Simulation summary

Ca2Rh3As (space group R-3m), -1% biaxial strain in the (0001) plane by r²SCAN → a 5.468 Å, c-axis length 12.02 Å, ρ 7.426 g cm⁻³, mean distance to the closest neighbouring atom 2.680 Å, shortest bond length from Rh to its first coordination sphere 2.550 Å, longest Rh bond length in the first coordination shell 3.130 Å
CaAu2P (space group Cm, no. 8) by PBEsol → a 9.942 Å, unit-cell edge length b 4.296 Å, c-axis length 4.298 Å, ρ 9.091 g cm⁻³, mean distance to the closest neighbouring atom 2.520 Å, conventional-cell β 112.3 degrees
ScSnSbTe4 (space group R3m, no. 160), under uniaxial strain of +2% in the [0001] direction by r2SCAN+rVV10 → a 4.254 Å, c-axis length 42.56 Å, ρ 5.944 g cm⁻³, mean distance to the closest neighbouring atom 2.981 Å, shortest bond length from Sc to its first coordination sphere 2.881 Å, longest Sc bond length in the first coordination shell 3.047 Å
ordered In0.5Ga0.5Sb (space group P4/nmm, no. 129) by r²SCAN → a 5.736 Å, c-axis length 6.391 Å, ρ 6.760 g cm⁻³, mean distance to the closest neighbouring atom 2.914 Å, Sb–neighbour distance averaged over the 5 closest atoms 2.941 Å
CuAl2Se3I (space group Cm, no. 8) by r²SCAN → a 13.19 Å, unit-cell edge length b 3.898 Å, c-axis length 7.006 Å, ρ 4.497 g cm⁻³, mean distance to the closest neighbouring atom 2.420 Å, conventional-cell β 99.29 degrees
beta-CuCNS (space group P63mc, no. 186) by r²SCAN → a 3.789 Å, c-axis length 10.91 Å, ρ 2.977 g cm⁻³, mean distance to the closest neighbouring atom 1.469 Å [observed: a = 3.85, c = 10.938 Å; CuCNS (phase not stated): density 2843 kg/m³ (298 K)]
CsRbGeCl4 (space group I4mm, no. 107), under uniaxial strain of +1% in the [110] direction by HSE06 → a 5.280 Å, c-axis length 16.96 Å, ρ 3.041 g cm⁻³, mean distance to the closest neighbouring atom 2.847 Å, shortest bond length from Ge to its first coordination sphere 2.507 Å, longest Ge bond length in the first coordination shell 2.889 Å
CaCuO2 (space group P4/mmm, no. 123), biaxially strained by -1.6% in the (110) plane by r²SCAN → a 3.816 Å, c-axis length 3.113 Å, ρ 4.970 g cm⁻³, mean distance to the closest neighbouring atom 2.046 Å, shortest bond length from Cu to its first coordination sphere 1.908 Å, longest Cu bond length in the first coordination shell 1.908 Å [observed: unstrained CaCuO2 (tetragonal, P4/mmm): a = 3.85, c = 3.16 Å]